When TaNbSe8 (P422, No. 89) (-1.5% (001) biaxial strain) is calculated with DFT-PBE, the lattice constant a is 5.898 Å, the lattice constant c is 6.494 Å, the density is 6.658 g/cm³, the mean distance to the nearest neighbour is 2.574 Å, the shortest distance from Ta to its first shell of neighbours is 2.682 Å and the longest distance from Ta to its first shell of neighbours is 2.682 Å. We ran DFT-r2SCAN on InAl2N3 (Cmc21, No. 36) (under uniaxial strain of -0.75% in the [001] direction) and found that its lattice constant a is 3.234 Å, its lattice constant b is 17.21 Å, its lattice constant c is 5.114 Å, its density is 4.920 g/cm³, its mean distance to the nearest neighbour is 1.927 Å and its shortest distance from In to its first shell of neighbours is 2.119 Å. When HfZrS4 (P-3m1) (+1.5% biaxial strain in the (0001) plane) is calculated with PBE+D3(BJ), the lattice constant a is 3.670 Å, the lattice constant c is 11.40 Å, the density is 4.969 g/cm³, the mean distance to the nearest neighbour is 2.558 Å, the shortest distance from Zr to its first shell of neighbours is 2.564 Å and the longest distance from Zr to its first shell of neighbours is 2.564 Å. When LuGaYN3 (Imm2, No. 44) (at 9 gigapascals) is calculated with DFT-PBE, the lattice constant a is 3.248 Å, the lattice constant b is 4.708 Å, the lattice constant c is 9.600 Å, the density is 8.498 g/cm³, the mean distance to the nearest neighbour is 2.233 Å and the shortest distance from Y to its first shell of neighbours is 2.294 Å. We ran DFT-PBEsol on Au6SnGe (Pmm2, No. 25) and found that its lattice constant a is 4.843 Å, its lattice constant b is 5.900 Å, its lattice constant c is 5.001 Å, its density is 15.96 g/cm³, its mean distance to the nearest neighbour is 2.867 Å and its shortest distance from Sn to its first shell of neighbours is 2.907 Å. Experiment gives ThB12 (Fm-3m) a = 7.612 Å (fcc). When ThB12 (Fm-3m, No. 225) is calculated with DFT-r2SCAN, the lattice constant a is 7.598 Å, the density is 5.477 g/cm³ and the mean distance to the nearest neighbour is 1.831 Å. When Sr3Zr2SnO9 (P4/mmm, No. 123) is calculated with DFT-r2SCAN, the lattice constant a is 4.131 Å, the lattice constant c is 12.33 Å, the density is 5.588 g/cm³ and the mean distance to the nearest neighbour is 2.221 Å. We ran DFT-PBEsol on NbZrGe2O8 (P-4m2, No. 115) (at 4.5 gigapascals) and found that its lattice constant a is 3.438 Å, its lattice constant c is 10.39 Å, its density is 6.183 g/cm³, its mean distance to the nearest neighbour is 1.940 Å, its shortest distance from O to its first shell of neighbours is 1.896 Å and its longest distance from O to its first shell of neighbours is 1.992 Å. When Al2ZrO5 (Cmcm, No. 63) (+3% (001) biaxial strain) is calculated with DFT-r2SCAN, the lattice constant a is 3.741 Å, the lattice constant b is 9.821 Å, the lattice constant c is 9.986 Å, the density is 4.076 g/cm³, the mean distance to the nearest neighbour is 1.919 Å and the shortest distance from Al to its first shell of neighbours is 1.846 Å. When WNbS2Te2 (P3m1, No. 156) (under uniaxial strain of -1% in the [11-20] direction) is calculated with rVV10, the lattice constant a is 3.476 Å, the lattice constant c is 13.36 Å, the density is 7.127 g/cm³, the mean distance to the nearest neighbour is 2.582 Å, the shortest distance from W to its first shell of neighbours is 2.474 Å and the longest distance from W to its first shell of neighbours is 2.772 Å. We ran DFT-PBEsol on Ba2AuSbS4 (Pmmm) (at 1.5 GPa) and found that its lattice constant a is 4.135 Å, its density is 5.629 g/cm³, its mean distance to the nearest neighbour is 2.746 Å, its shortest distance from Ba to its first shell of neighbours is 2.849 Å and its change in volume is -3.999 %. When InB5As6 (Amm2, No. 38) (at 6 gigapascals) is calculated with rev-vdW-DF2, the lattice constant a is 6.405 Å, the lattice constant b is 3.438 Å, the lattice constant c is 18.70 Å, the density is 4.988 g/cm³, the mean distance to the nearest neighbour is 1.983 Å and the shortest distance from As to its first shell of neighbours is 1.850 Å. Experimentally, AuBr (P42/ncm) has a = 4.296, c = 12.146 Å (diffraction). Experimentally, AuBr (phase not stated) has a density of 7.9 g/cm³. We ran PBE+D3(BJ) on AuBr (P42/ncm) and found that its lattice constant a is 4.187 Å, its lattice constant c is 12.42 Å, its density is 8.446 g/cm³, its mean distance to the nearest neighbour is 2.492 Å, its shortest distance from Br to its first shell of neighbours is 2.492 Å and its longest distance from Br to its first shell of neighbours is 2.492 Å. We ran DFT-PBEsol on Ag3AuCu2Sn2 (Amm2, No. 38) (at 5 gigapascals) and found that its lattice constant a is 4.550 Å, its lattice constant b is 5.817 Å, its lattice constant c is 9.813 Å, its density is 11.32 g/cm³, its mean distance to the nearest neighbour is 2.752 Å and its shortest distance from Ag to its first shell of neighbours is 2.755 Å. As measured, GaS (P63/mmc) has a = 3.59 Å and a density of 3.86 g/cm³ (298 K). When beta-GaS (P63/mmc) (started as P63/mmc) is calculated with PBE+D3(BJ), the lattice constant a is 3.587 Å, the lattice constant c is 15.42 Å, the density is 3.936 g/cm³, the mean distance to the nearest neighbour is 2.340 Å and the shortest distance from Ga to another atom is 2.340 Å. In experiments on unstrained WC (hexagonal, P-6m2), the density is 15.8 g/cm³ (X-ray density). We ran DFT-r2SCAN on WC (P63mc) (-2% biaxial strain in the (0001) plane) and found that its lattice constant a is 3.096 Å, its lattice constant c is 12.01 Å, its density is 13.05 g/cm³, its mean distance to the nearest neighbour is 1.998 Å, its shortest distance from C to its first shell of neighbours is 1.996 Å and its longest distance from C to its first shell of neighbours is 2.054 Å. When Ga3AlB2N6 (Amm2) (at 2 GPa) is calculated with rev-vdW-DF2, the lattice constant a is 6.276 Å, the lattice constant b is 2.889 Å, the lattice constant c is 15.75 Å, the density is 3.975 g/cm³, the mean distance to the nearest neighbour is 1.634 Å and the shortest distance from Al to its first shell of neighbours is 1.767 Å. When TeSe (P3221, No. 154) (+1.6% (0001) biaxial strain) is calculated with PBE+D3(BJ), the lattice constant a is 4.234 Å, the lattice constant c is 11.01 Å, the density is 6.023 g/cm³, the mean distance to the nearest neighbour is 2.671 Å, the shortest distance from Te to its first shell of neighbours is 2.671 Å and the longest distance from Te to its first shell of neighbours is 2.671 Å. When W4MoN5 (Cm, No. 8) (under uniaxial strain of -1% in the [100] direction) is calculated with DFT-PBE, the lattice constant a is 12.48 Å, the lattice constant b is 2.877 Å, the lattice constant c is 5.797 Å, the density is 14.50 g/cm³, the mean distance to the nearest neighbour is 2.169 Å and the shortest distance from W to its first shell of neighbours is 2.142 Å. We ran PBE+U on TbErFe2O6 (P1, No. 1) and found that its lattice constant a is 6.120 Å, its lattice constant b is 6.121 Å and its lattice constant c is 11.80 Å. When Sc2InAlN4 (R-3m, No. 166) (under uniaxial strain of -1% in the [0001] direction) is calculated with DFT-PBEsol, the lattice constant a is 3.151 Å, the lattice constant c is 30.06 Å, the density is 5.546 g/cm³, the mean distance to the nearest neighbour is 2.186 Å, the shortest distance from Sc to its first shell of neighbours is 2.203 Å and the longest distance from Sc to its first shell of neighbours is 2.225 Å. When a two-dimensional (2D) nanosheet of CuSnO2 is calculated with DFT-PBE, the lattice constant a is 3.841 Å, the mean distance to the nearest neighbour is 2.029 Å and the height between the outermost atoms is 1.540 Å. When LiLaMo2O8 (I-4, No. 82) (at 8 gigapascals) is calculated with DFT-PBEsol, the lattice constant a is 5.137 Å, the lattice constant c is 10.84 Å, the density is 5.409 g/cm³, the mean distance to the nearest neighbour is 1.871 Å, the shortest distance from O to its first shell of neighbours is 1.772 Å and the longest distance from O to its first shell of neighbours is 1.780 Å. We ran DFT-PBE on HfNbSi2O8 (P2, No. 3) (under uniaxial strain of -3.6% in the [100] direction) and found that its lattice constant a is 5.076 Å, its lattice constant b is 5.414 Å, its lattice constant c is 5.309 Å, its density is 5.795 g/cm³, its mean distance to the nearest neighbour is 1.841 Å and its shortest distance from Hf to its first shell of neighbours is 2.056 Å. When Nb4C3Si MAX phase (under uniaxial strain of -2% in the [0001] direction) is calculated with DFT-r2SCAN, the lattice constant a is 3.213 Å, the lattice constant c is 22.32 Å, the density is 7.252 g/cm³, the mean distance to the nearest neighbour is 2.267 Å, the shortest distance from C to its first shell of neighbours is 2.193 Å and the longest distance from C to its first shell of neighbours is 2.264 Å. When HgZnS2 (R3m) is calculated with DFT-PBE, the lattice constant a is 4.027 Å, the lattice constant c is 40.05 Å, the density is 5.846 g/cm³ and the mean distance to the nearest neighbour is 2.433 Å. When WMoN2 (P-3m1, No. 164) (under uniaxial strain of +0.5% in the [0001] direction) is calculated with DFT-PBEsol, the lattice constant a is 2.826 Å, the lattice constant c is 5.730 Å, the density is 12.89 g/cm³, the mean distance to the nearest neighbour is 2.169 Å, the shortest distance from W to its first shell of neighbours is 2.167 Å and the longest distance from W to its first shell of neighbours is 2.167 Å. We ran DFT-PBEsol on PbSbAsO6 (P312) (+1.2% biaxial strain in the (0001) plane) and found that its lattice constant a is 5.213 Å, its lattice constant c is 5.342 Å, its density is 6.603 g/cm³, its mean distance to the nearest neighbour is 1.974 Å, its shortest distance from Sb to its first shell of neighbours is 2.017 Å and its longest distance from Sb to its first shell of neighbours is 2.017 Å. We ran DFT-PBEsol on HfSnO4 (Cmmm, No. 65) and found that its lattice constant a is 6.774 Å, its lattice constant b is 6.825 Å, its lattice constant c is 3.195 Å, its density is 8.122 g/cm³ and its mean distance to the nearest neighbour is 2.073 Å. When In4PAs2Sb (Cm) (-0.75% biaxial strain in the (001) plane) is calculated with DFT-PBEsol, the lattice constant a is 14.27 Å, the lattice constant b is 4.299 Å, the lattice constant c is 7.554 Å, the density is 5.536 g/cm³, the mean distance to the nearest neighbour is 2.603 Å and the shortest distance from Sb to its first shell of neighbours is 2.746 Å. When unstrained AlAs (zincblende, F-43m) is measured, the density is 3.7 g/cm³ (298 K). We ran DFT (LDA) on wurtzite AlAs (P63mc) (-0.75% uniaxial strain along [1-100]) and found that its lattice constant a is 3.962 Å, its lattice constant c is 6.555 Å, its density is 3.778 g/cm³, its mean distance to the nearest neighbour is 2.435 Å, its shortest distance from Al to its first shell of neighbours is 2.435 Å and its longest distance from Al to its first shell of neighbours is 2.451 Å. When WMoS2Te2 (P-6m2, No. 187) is calculated with rev-vdW-DF2, the lattice constant a is 3.351 Å, the lattice constant c is 13.25 Å, the density is 7.719 g/cm³, the mean distance to the nearest neighbour is 2.585 Å, the shortest distance from Mo to its first shell of neighbours is 2.458 Å and the longest distance from Mo to its first shell of neighbours is 2.458 Å.